Calculated properties

compound  space group  case  functional  remark  result  lab value
HfTi2SiO8  Cmm2, orthorhombic  -  DFT (r2SCAN)  -  directionally averaged hole effective mass (harmonic mean) 2.186 m_e  -
Ni3Sb  P63/mmc, hexagonal  -  r2SCAN-L  -  volume per atom 12.8 Å³ per atom  Ni3Sb (Pmmn): volume = 13.02 Å³/atom (diffraction)
NaCaLuH6  P-6  -0.5% biaxial strain in the (0001) plane  DFT (r2SCAN)  without LO-TO splitting  ω_max(Γ) 1264 1/cm  -
Cs2NaHgF6  Fm-3m, cubic  at 4 GPa  vdW-DF-C09  doubtful: the average over energy may be far from the value at the Fermi level itself, and can even change the other way  DOS within ~0.2 eV of E_F 0.823 states/eV per atom  -
GaAl3N3P  Cm, monoclinic  -1.5% biaxial strain in the (010) plane  DFT (r2SCAN)  -  volume per atom 12.6 Å³ per atom  -
La2Au4Zn2GaSn  C222, orthorhombic  -  hybrid DFT (HSE06)  -  volume per atom 22.0 Å³ per atom  -
ordered InP0.75Sb0.25  P-43m, cubic  -  PET-OMat-S+D3(BJ) (machine-learned potential)  -  E_form -0.11 eV per atom  -
W3Ta8Mo  Immm  at 8 GPa  N12  -  theoretical electronic band gap 0.00 eV  -
BeZn3S3Se  R3m, rhombohedral  -  DFT (r2SCAN)  -  E_form -0.96 eV per atom  -
InGa2Al3Sb6  P3m1, trigonal  -  MACE-MPA-0 (machine-learned potential)  without LO-TO splitting  ω_max(Γ) 288 1/cm  -
ZnIn2Se4 (zinc indium selenide)  P-42m, tetragonal  -  hybrid DFT (HSE06)  -  volume per atom 27.6 Å³ per atom  ZnIn2Se4 (I-4): volume = 26.60 Å³/atom (diffraction)
Ti3RhNi2  P4/mmm, tetragonal  -  hybrid DFT (HSE06)  -  polycrystalline shear modulus in the Voigt-Reuss-Hill approximation 21.25 GPa; Hill-averaged Young's modulus 61.20 GPa; elastic stiffness c11 222.0 GPa; elastic stiffness c12 197.7 GPa; elastic stiffness c13 109.8 GPa; elastic stiffness c33 259.2 GPa  -
CoAg3C6N6  P-31m, trigonal  -  DFT-LDA  doubtful: it relaxed to a cell whose proportions differ from the given one's by over 8%  lowest optical phonon frequency at Γ (imaginary shown as negative) 54.72 1/cm; direction-averaged optical dielectric constant 3.991; orientationally averaged refractive index in the long-wavelength limit 1.998; extraordinary minus ordinary refractive index 0.164  -
Hg2Zn2S3Se  R3m, rhombohedral  -  DFT (PBEsol)  -  polycrystalline shear modulus in the Voigt-Reuss-Hill approximation 21.49 GPa; Hill-averaged Young's modulus 58.01 GPa; elastic stiffness c11 94.63 GPa; elastic stiffness c12 46.55 GPa; elastic stiffness c13 45.70 GPa  -
BaSWO6  P3, trigonal  -  rMS-RPBEl  -  volume per atom 16.8 Å³ per atom  -
W3Nb  Pmm2  -  DFT (r2SCAN)  -  electron-phonon resistivity at 300 K 44.2 μΩ-cm  -